When ErFS (P4/nmm) is measured, the volume is 15.94 Å³/atom (diffraction). At the PBE level, tetragonal ErFS (space group P4/nmm, no. 129) shows an atomic volume of 15.9 Å³/atom. As measured, CdSe (P63mc) has a volume of 28.05 Å³/atom (diffraction). At the r2SCAN level, zinc blende CdSe shows an atomic volume of 28.9 Å³/atom. At the r2SCAN level, tetragonal B4LaRh4 (space group P42/n, no. 86) shows an atomic volume of 12.8 Å³/atom. At the PBE level, orthorhombic PtV2 (space group Cmcm, no. 63) shows an atomic volume of 14.5 Å³/atom. At the r2SCAN level, CrFeB2 (space group I41md) shows an atomic volume of 8.2 Å³/atom. At the r²SCAN+rVV10 level, rhombohedral Cu3K3Sb2 (space group R-3m, no. 166) shows an atomic volume of 27.4 Å³/atom. At the HSE06 level, BZT (Ba3O9Ta2Zn) shows an atomic volume of 13.7 Å³/atom. According to r2SCAN, tetragonal AlLi2O4Tl (space group I-42m, no. 121) has an atomic volume of 11.5 Å³/atom. According to r²SCAN+rVV10, hexagonal Cs2F6HgZn (space group P-6m2, no. 187) has an atomic volume of 17.6 Å³/atom. At the r²SCAN+rVV10 level, orthorhombic NbNiTe2 (space group Pmna, no. 53) shows an atomic volume of 22.8 Å³/atom. At the r2SCAN level, rhombohedral Au3Cu3Si (space group R-3m, no. 166) shows an atomic volume of 14.7 Å³/atom. According to PBE, rhombohedral N2NaNb (space group R-3m, no. 166) has an atomic volume of 12.1 Å³/atom.